crystal & symmetry & system & lab value & functional & result \\
\hline
wolframite-type ScTaO$_{4}$ & - & - & - & PET-OMAD-S (machine-learned potential) & shear modulus (Hill average) 71.10 GPa; Young's modulus (Hill average) 187.9 GPa; Poisson's ratio (Hill average) 0.322; longitudinal speed of sound in a polycrystal 6.240 km/s; transverse speed of sound in a polycrystal 3.199 km/s; elastic Debye temperature 472.0 K \\
rock-salt AgBr & Fm-3m & at 4 GPa & AgBr (Fm-3m) at ambient pressure: shear modulus = 8.8 GPa, Young's modulus = 25.3 GPa; AgBr (rock salt, Fm-3m) at ambient pressure: C11 = 56.2 GPa (single crystal), C12 = 32.8 GPa (single crystal), C44 = 7.28 GPa (single crystal) & PBEsol & shear modulus (Hill average) 11.73 GPa; Young's modulus (Hill average) 33.42 GPa; elastic constant C11 117.6 GPa; elastic constant C12 51.06 GPa; elastic constant C44 4.79 GPa \\
TiRu2Ta & P4/mmm & - & - & PET-OMat-S (machine-learned potential) & shear modulus (Hill average) 70.41 GPa; Young's modulus (Hill average) 191.4 GPa; elastic constant C11 326.3 GPa; elastic constant C12 159.6 GPa; elastic constant C13 190.0 GPa; elastic constant C33 304.1 GPa \\
AlBNP & R3m, No. 160 & sheared by +3% between the [1$\bar{1}$00] and [0001] axes & - & PBE+D3(BJ) & shear modulus (Hill average) 119.9 GPa; Young's modulus (Hill average) 291.8 GPa; energy relative to the unstrained cell 2.638 meV/atom; shear stress 2.450 GPa; Poisson's ratio (Hill average) 0.217 \\
HfZrNi$_{2}$Sn$_{2}$ & P$\bar{4}$m2, No. 115 & - & - & PET-OMAD-S (machine-learned potential) & shear modulus (Hill average) 70.30 GPa; Young's modulus (Hill average) 177.8 GPa; highest zone-centre vibration of the computed cell 236.7 cm⁻¹; energy of mixing from HfNiSn and ZrNiSn in the F-43m structure -0.558 meV/atom; Poisson's ratio (Hill average) 0.264; longitudinal speed of sound in a polycrystal 4.848 km/s \\
double perovskite Cs$_{2}$NaInF$_{6}$ & - & - & - & PET-OMAD-S (machine-learned potential) & shear modulus (Hill average) 20.25 GPa; Young's modulus (Hill average) 51.41 GPa; elastic constant C11 62.25 GPa; elastic constant C12 24.54 GPa; elastic constant C44 21.25 GPa; Poisson's ratio (Hill average) 0.269 \\
Sc2YN3 & I4/mmm & - & - & PET-OMAD-S (machine-learned potential) & shear modulus (Hill average) 145.6 GPa; Young's modulus (Hill average) 345.1 GPa; elastic constant C11 377.8 GPa; elastic constant C12 91.12 GPa; elastic constant C13 80.43 GPa; elastic constant C33 382.9 GPa \\
BaMg$_{2}$Bi$_{2}$ & P$\bar{3}$m1, No. 164 & - & - & PBEsol & shear modulus (Hill average) 22.54 GPa; Young's modulus (Hill average) 55.78 GPa; elastic constant C11 66.64 GPa; elastic constant C12 21.00 GPa; elastic constant C13 20.95 GPa \\
CuAu-ordered In$_{0.5}$Ga$_{0.5}$P & - & - & - & PBEsol & shear modulus (Hill average) 40.45 GPa; Young's modulus (Hill average) 102.8 GPa; elastic constant C11 135.8 GPa; elastic constant C12 30.20 GPa; elastic constant C13 56.45 GPa \\
W3Ni & Pm-3m & - & - & MACE-MPA-0 (machine-learned potential) & shear modulus (Hill average) 74.50 GPa; Young's modulus (Hill average) 205.7 GPa; elastic constant C11 349.3 GPa; elastic constant C12 254.8 GPa; elastic constant C44 101.0 GPa; Poisson's ratio (Hill average) 0.380 \\
AgCuTi & P3m1, No. 156 & - & - & PET-OMat-S (machine-learned potential) & shear modulus (Hill average) 32.34 GPa; Young's modulus (Hill average) 87.94 GPa; elastic constant C11 151.8 GPa; elastic constant C12 88.44 GPa; elastic constant C13 67.07 GPa; elastic constant C33 190.7 GPa \\
YSc$_{2}$InN$_{4}$ & Cmmm, No. 65 & - & - & PET-OMAD-S+D3(BJ) (machine-learned potential) & shear modulus (Hill average) 123.2 GPa; Young's modulus (Hill average) 305.0 GPa; Poisson's ratio (Hill average) 0.238; longitudinal speed of sound in a polycrystal 7.704 km/s; transverse speed of sound in a polycrystal 4.519 km/s; elastic Debye temperature 650.9 K \\
zinc-blende GaAs & F-43m & -3% biaxial strain in the (001) plane & unstrained GaAs (F-43m): shear modulus = 46.6 GPa, Young's modulus = 116 GPa, Poisson's ratio = 0.24, longitudinal speed of sound = 5.15 km/s (acoustic velocity for backward Brillouin scattering) & PBEsol & shear modulus (Hill average) 43.36 GPa; Young's modulus (Hill average) 110.4 GPa; energy relative to the unstrained cell 16.48 meV/atom; Poisson's ratio (Hill average) 0.273; longitudinal speed of sound in a polycrystal 5.038 km/s \\
ordered Sn$_{0.5}$Ge$_{0.5}$O$_{2}$ & I4$_{1}$/a, No. 88 & - & - & PBEsol & shear modulus (Hill average) 55.82 GPa; Young's modulus (Hill average) 152.6 GPa; elastic constant C11 374.3 GPa; elastic constant C12 168.7 GPa; elastic constant C13 123.2 GPa \\
ordered GaP$_{0.5}$Sb$_{0.5}$ & I$\bar{4}$2d, No. 122 & - & - & PET-OMAD-S (machine-learned potential) & shear modulus (Hill average) 37.13 GPa; Young's modulus (Hill average) 93.16 GPa; elastic constant C11 97.36 GPa; elastic constant C12 44.77 GPa; elastic constant C13 47.41 GPa; elastic constant C33 95.27 GPa \\
rock-salt TaC & Fm$\bar{3}$m, No. 225 & - & shear modulus = 220 GPa (B1, 300 K), Young's modulus = 560 GPa, C11 = 550 GPa (B1, single crystal, neutron data), C12 = 150 GPa (B1, single crystal, neutron data), C44 = 190 GPa (B1, single crystal, neutron data) & PET-OMAD-S (machine-learned potential) & shear modulus (Hill average) 156.3 GPa; Young's modulus (Hill average) 400.9 GPa; elastic constant C11 663.2 GPa; elastic constant C12 129.3 GPa; elastic constant C44 107.5 GPa; highest zone-centre vibration of the computed cell 639.8 cm⁻¹ \\
ordered Nb$_{0.5}$Ta$_{0.5}$W & P4/mmm, No. 123 & - & - & PET-OMAD-S (machine-learned potential) & shear modulus (Hill average) 60.22 GPa; Young's modulus (Hill average) 165.8 GPa; elastic constant C11 304.4 GPa; elastic constant C12 183.3 GPa; elastic constant C13 184.2 GPa; elastic constant C33 307.3 GPa \\
cubic GaSb & - & - & shear modulus = 34 GPa (polycrystal, 298 K), Young's modulus = 76 GPa (sphalerite), C11 = 88.5 GPa (ZnS type, single crystal, adiabatic), C12 = 40.33 GPa (cubic, single crystal, 298 K), C44 = 43.22 GPa (single crystal, 300 K), Poisson's ratio = 0.31 (zincblende) & PBEsol & shear modulus (Hill average) 30.79 GPa; Young's modulus (Hill average) 77.07 GPa; elastic constant C11 80.89 GPa; elastic constant C12 37.12 GPa; elastic constant C44 38.70 GPa; Poisson's ratio (Hill average) 0.252 \\
Na$_{2}$BrF & P4/mmm, No. 123 & - & - & PBEsol & shear modulus (Hill average) 15.78 GPa; Young's modulus (Hill average) 39.65 GPa; highest zone-centre vibration of the computed cell 271.4 cm⁻¹; Poisson's ratio (Hill average) 0.256; longitudinal speed of sound in a polycrystal 4.057 km/s; transverse speed of sound in a polycrystal 2.323 km/s \\
YScSb$_{2}$ & P4/mmm, No. 123 & - & - & PBEsol & shear modulus (Hill average) 37.36 GPa; Young's modulus (Hill average) 94.58 GPa; highest zone-centre vibration of the computed cell 199.8 cm⁻¹; energy of mixing from YSb and ScSb in the Fm-3m structure 34.84 meV/atom; Poisson's ratio (Hill average) 0.266; longitudinal speed of sound in a polycrystal 4.468 km/s \\
HgAlGaS$_{4}$ & I$\bar{4}$, No. 82 & - & - & PET-OMAD-S (machine-learned potential) & shear modulus (Hill average) 23.33 GPa; Young's modulus (Hill average) 58.55 GPa; elastic constant C11 60.60 GPa; elastic constant C12 27.26 GPa; elastic constant C13 31.43 GPa; elastic constant C33 56.99 GPa \\
TlSbTe$_{2}$ & R$\bar{3}$m, No. 166 & - & - & PBEsol & shear modulus (Hill average) 22.10 GPa; Young's modulus (Hill average) 55.20 GPa; elastic constant C11 71.94 GPa; elastic constant C12 17.07 GPa; elastic constant C13 27.33 GPa; elastic constant C33 45.86 GPa \\
Al$_{2}$NP & R3m, No. 160 & biaxial ε$_{∥}$ = -0.8%, (0001) plane & - & PBE+D3(BJ) & shear modulus (Hill average) 56.55 GPa; Young's modulus (Hill average) 146.5 GPa; energy relative to the unstrained cell 1.404 meV/atom; mean in-plane stress, positive in tension -1.734 GPa; Poisson's ratio (Hill average) 0.295 \\
NbWAlC & P6$_{3}$mc, No. 186 & - & - & MACE-MPA-0 (machine-learned potential) & shear modulus (Hill average) 96.98 GPa; Young's modulus (Hill average) 247.4 GPa; elastic constant C11 318.9 GPa; elastic constant C12 145.9 GPa; elastic constant C13 121.9 GPa; elastic constant C33 254.1 GPa \\